First-principles data

1. B2NP (space group No. 187): GFN1-xTB (tight binding) cell volume per atom 13.0 A^3/atom
2. half-Heusler VRuSb: DFT-PBEsol calculated lowest direct bandgap 1.022 eV
3. RbInS2 (space group No. 122), at 3 GPa: DFT (LDA) calculated lowest direct bandgap 1.769 eV
4. PbCdPF (space group P4/nmm): r2SCAN+rVV10+SOC lowest optical phonon frequency at Γ (imaginary shown as negative) -37.74 cm⁻¹
5. lithium indium ditelluride (LiInTe2) (space group No. 160): DFT-PBE (remark: doubtful: the gap is so narrow that the bands may be crossed or inverted) calculated electronic band gap 0.10 eV [experiment: LiInTe2 (tetragonal, I-42d): band gap 1.5 eV (direct)]
6. diphosphorus trisulfide (P2S3) (space group No. 14), on the lattice of P2Se3: PBE+D3(BJ) average nearest-neighbor distance 2.145 Å, average S-site bond length (2 nearest neighbors) 2.161 Å
7. cubic strontium dichloride: GW (G₀W₀@PBE) calculated lowest direct bandgap 7.832 eV [experiment: band gap 7.5 eV]
8. potassium germanium fluoride (K2GeF6) (space group No. 164): DFT-PBEsol (remark: without LO-TO splitting) highest Γ-point phonon frequency 582 cm⁻¹ [experiment: highest zone-centre phonon 630 cm⁻¹ (powder, Raman)]